DFT results

| crystal | space group | case | functional | remark | result | expt. |
|---|---|---|---|---|---|---|
| Pb4Sb2S5Te2 | R-3m | - | LDA | - | volume 26.4 Å³ per atom | - |
| TiMoN2 | P-3m1 | biaxially strained by +0.5% in the (0001) plane | PBEsol | - | mean Fermi velocity 3.445 10⁵ m/s; energy relative to the unstrained cell 0.878 meV/atom; mean in-plane stress, positive in tension 3.317 GPa | - |
| Mo2CoS4 | C2/m | +1% biaxial strain in the (001) plane | MACE-MPA-0 (machine-learned potential) | - | volume 15.5 Å³ per atom | unstrained Mo2CoS4 (C2/m): volume = 15.82 Å³/atom (diffraction) |
| La2YAl3O9 | P4/mmm | - | MACE-MPA-0 (machine-learned potential) | - | formation energy -3.42 eV per atom | - |
| CdAlS2Cl | P2/m | - | LDA | - | mean distance from the Al site to its 4 nearest neighbours 2.300 Å | - |
| Nb2Se3S | - | sheet | PBE | doubtful | work function 5.66 eV | - |
| CsMnCl3 | R-3m | uniaxially strained by +3% along [1-100] | PBE | not the ground state | net magnetic moment 1.00 μB per atom | - |
| ordered GaP0.125As0.75Sb0.125 | Pmm2 | biaxially strained by +1% in the (001) plane | PBEsol | - | volume 23.3 Å³ per atom | - |
| zinc-blende ZnO | - | - | HSE06 | - | calculated smallest direct gap 2.450 eV | band gap = 3.27 eV (zinc blende) |
| NiAs-type TiS | - | biaxially strained by +2.25% in the (0001) plane | LDA | without LO-TO splitting | highest zone-center phonon frequency 367 cm⁻¹ | - |
| ordered Zn2Ge0.5Si0.5O4 | I-4 | uniaxially strained by +4.5% along [100] | PBEsol | - | mean electron effective mass 0.28 electron masses | - |
| KAgBr2 | P-3m1 | - | PBEsol | - | volume 28.0 Å³ per atom | - |